First-principles data

Crystal	Symmetry	Case	Functional	Remark	Result	experiment
Lu₂FeCoC₂	#47	(100) plane strained biaxially by +2.4%	DFT-r2SCAN	doubtful: the average over energy may be far from the value at the Fermi level itself, and can even change the other way	density of states N(E) averaged over approximately EF ± 0.2 eV 0.360 states/eV per atom	-
AuLi	#194	constrained to the AuSn lattice	PET-OMat-S (machine-learned potential)	without LO-TO splitting	highest Γ-point phonon frequency 231 cm^-1	-
MoP	#187	(0001) plane strained biaxially by -1.5%	CHGNet 0.3.0 (machine-learned potential)	-	lowest Γ-point phonon frequency excluding acoustic modes (imaginary reported as negative) 253.1 cm^-1	-
AgAuSn	#139	-1.5% uniaxial strain parallel to [110]	RPBE	-	density of states N(E) averaged over approximately EF ± 0.2 eV 0.342 states/eV per atom	-
ScAlO3	R3	on the lattice of GaAlO3	DFT-PBE	-	theoretical direct gap Eg,dir 4.928 eV	-
delta-WN	P-6m2	-	DFT-PBEsol	-	volume per atom 10 Å3/atom	volume = 10.23 Å³/atom (diffraction)
Na₂PdI₆	#139	-	r2SCAN+rVV10	-	volume per atom 36 Å3/atom	-
ordered HfGe₀.₅Si₀.₅Se	#115	-	DFT-PBEsol	-	mass density 9.499 g/cm³; average nearest-neighbor distance 2.685 Å; length of lattice vector a 3.621 Å; cell parameter along the c axis 8.209 Å; mean Se-site bond distance (CN = 4) 2.748 Å	-
LaTaO₄	#13	+1% uniaxial deformation along [001], cell otherwise fixed	r2SCAN+rVV10	-	direction-averaged hole mass mh (harmonic mean) 1.918 m0; E_strain 1.138 meV atom⁻¹; uniaxial stress (tension positive) 2.658 GPa	-
Pb2WMoO8	I-4	+3% biaxial strain in the (100) plane, other dimensions held	DFT-PBE	doubtful	direction-averaged hole mass mh (harmonic mean) 1.706 m0	-
KLiSO	#156	-	revPBE	-	theoretical direct gap Eg,dir 0.843 eV	-
Pb₃S₂Te	#139	-	r2SCAN+rVV10	-	volume per atom 29 Å3/atom	-
ordered In₀.₂₅Ga₀.₇₅Te₀.₅Se₀.₅	#156	-	r2SCAN+rVV10	-	conduction-band effective mass 0.11 m0	-
A15 Mo3Os	Pm-3n	-	PET-OMAD-S (machine-learned potential)	-	volume per atom 15 Å3/atom	volume = 15.33 Å³/atom (diffraction)
PbGa₂H₂	#164	-	DFT-PBE	-	volume per atom 16 Å3/atom	-
rutile TaO₂	-	strained +1.5% in shear between [001] and [100]	DFT-PBE	-	density of states N(E) averaged over approximately EF ± 0.2 eV 0.403 states/eV per atom; E_strain 0.897 meV atom⁻¹; σ_shear 1.614 GPa	-